Computed values

crystal	symmetry	case	expt.	method	remark	result
Cs2MoBr6	Fm-3m	-	-	DFT-r2SCAN	-	net magnetic moment 0.2 μB/atom
Zr2SnS2Se4	P3m1	+2.4% uniaxial strain along [11-20], other dimensions held	-	r²SCAN+D3(BJ)	without LO-TO splitting	highest zone-center phonon frequency 319 cm-1
Ge2BiInTe5	Cm	-	-	DFT (LDA)	-	calculated band gap 0.2 eV
sodium tin trichloride	Cmc2_1	-	-	DFT-HSE06	-	calculated band gap 3.4 eV
niobium indium carbide MAX phase	P6_3/mmc	-	-	DFT-PBEsol	without LO-TO splitting	highest zone-center phonon frequency 651 cm-1
SnZn3Ba2	Pmm2	-	-	N12	-	density of states within about 0.2 eV of the Fermi level 0.799 states/eV per atom
TiW2	Fd-3m	-	-	RPA@r²SCAN	-	energy relative to the P-3m1 structure 121.9 meV/atom
PdWNbZr	Immm	-	-	DFT-HSE06	without LO-TO splitting	highest zone-center phonon frequency 248 cm-1
Al2PtTi	P4/mmm	-	-	DFT-r2SCAN	-	density of states within about 0.2 eV of the Fermi level 0.473 states/eV per atom; mean Fermi velocity 5.058 10⁵ m/s; shear modulus (Hill average) 80.10 GPa; Young's modulus (Hill average) 206.4 GPa; elastic constant C11 257.4 GPa; elastic constant C12 120.5 GPa
Cd3PClI2	Pm	-	-	DFT-PBEsol	without LO-TO splitting	highest zone-center phonon frequency 343 cm-1
K2Cs2OCl2	I4/mmm	-	-	DFT-PBEsol	doubtful	hole mass (harmonic mean over directions) 1.569 m_e
SnIrTe4	C2/m	-	-	DFT-HSE06	-	formation energy -0.3 eV/atom
GaSb3Se4Te2	R3m	+1.6% biaxial strain in the (0001) plane, other dimensions held	-	HISS	-	calculated smallest direct gap 0.787 eV
Sr2AlVO6	Fm-3m	-	-	PET-MAD-S 1.6 (machine-learned potential)	-	volume 11 Å³/atom
Ba2SbZnN	P4/mmm	-	-	DFT (LDA)	doubtful	density of states within about 0.2 eV of the Fermi level 0.585 states/eV per atom
Mg2CdZn2S5	I-4m2	-	-	OFR2	-	hole mass (harmonic mean over directions) 0.600 m_e
CaIrO3-type magnesium metagermanate	-	+2% biaxial strain in the (010) plane, other dimensions held	unstrained MgGeO3 (R-3): highest zone-centre phonon 722 cm⁻¹ (powder, Raman and infrared spectroscopy)	DFT-PBEsol	without LO-TO splitting	highest zone-center phonon frequency 683 cm-1
PdNaRbC2	P3m1	-	-	DFT-PBEsol	-	mean electron effective mass 0.34 m_e
Rb2SCl6	Fm-3m	-	-	mTASK	-	calculated smallest direct gap 3.025 eV
HfLaP2	R-3m	on the lattice of SrHfP2	-	mBEEF	-	calculated band gap 0.0 eV
Sc4Sb2AsTe	Cmmm	-	-	HISS	-	calculated band gap 0.0 eV
Ga6N2P2SbAs	P1	-	-	MACE-MPA-0 (machine-learned potential)	-	formation energy -0.2 eV/atom
Ta4As3P5	P1	-	-	DFT-r2SCAN	-	formation energy -0.7 eV/atom
KCP	Cc	-	-	LAK	-	volume 29 Å³/atom
InNi2Nb	Fm-3m	-	-	DFT-PBEsol	-	volume 14 Å³/atom
CuAgO2	C2/m	-	CuAgO2 (R-3m): volume 12.39 Å³/atom (diffraction)	SOGGA	-	volume 12 Å³/atom
CdNi2Sr	R-3m	-	-	DFT-r2SCAN	without LO-TO splitting	highest zone-center phonon frequency 238 cm-1
strontium aluminum niobate	I4/m	+1.2% uniaxial strain along [110]	-	DFT-r2SCAN	doubtful	volume 12 Å³/atom
Mo3NbW	R3m	-	-	vdW-DF-cx	-	calculated band gap 0.0 eV
Hg3Cd4S6Se	R3m	-	-	PET-MAD-S 1.6+D3(BJ) (machine-learned potential)	-	formation energy -0.6 eV/atom
CaK2Ge2S4	C2/m	-	-	SevenNet-0+D3(BJ) (machine-learned potential)	-	volume 24 Å³/atom
CuPt2Hf	I4/mmm	-	-	DFT-HSE06	-	lowest optical phonon at the zone centre (negative if imaginary) 117.4 cm⁻¹